Calculated properties

formula & symmetry & method & V/N [A^3/atom] & observed \\
\hline
orthorhombic NiMn & Pmmn, #59 & GGA-PBEsol & 10.3 & NiMn (P4/mmm): volume = 11.89 Å³/atom (diffraction) \\